Q: What does r2SCAN+rVV10 give for cubic Laves phase CaPd$_{2}$?
A: The volume is 18.7 Å³/atom.

Task: estimate the PBE result for hafnium zirconium nitride (HfZrN$_{2}$) [No. 123].
Answer: volume 11.9 Å³/atom

Task: estimate the LAK result for Pb2 Se3 Sn4 Te3 [No. 10].
Answer: volume 32.8 Å³/atom

Q: What does PBEsol give for rocksalt GeS [No. 225]?
A: The volume is 18.9 Å³/atom.
In the lab, GeS (Pnma) shows a volume of 20.48 Å³/atom (diffraction).